r²SCAN+U predicts that Mg2CrO2(BO3) in Pbam has a V/N of 9.3 Å^3/atom. r²SCAN predicts that calcium indium sulfide in Imma has a V/N of 24.2 Å^3/atom. When CaIn2S4 (Fd-3m) is measured, the volume is 22.33 Å³/atom (diffraction). r²SCAN gives Ni3IrSb8 in P2/m a V/N of 21.6 Å^3/atom. r²SCAN predicts that CaGa2(SeO3)4 in P-1 has a V/N of 13.2 Å^3/atom. r²SCAN+U gives silver cobalt oxide in P6_3/mmc a V/N of 10.9 Å^3/atom. r²SCAN predicts that Mg4GaSn2 in I4/mmm has a V/N of 23.5 Å^3/atom. r²SCAN gives Ca2Mg2Al15 in R-3m a V/N of 18.8 Å^3/atom. r²SCAN+rVV10 predicts that Ag2InCl5 in Cm has a V/N of 25.7 Å^3/atom.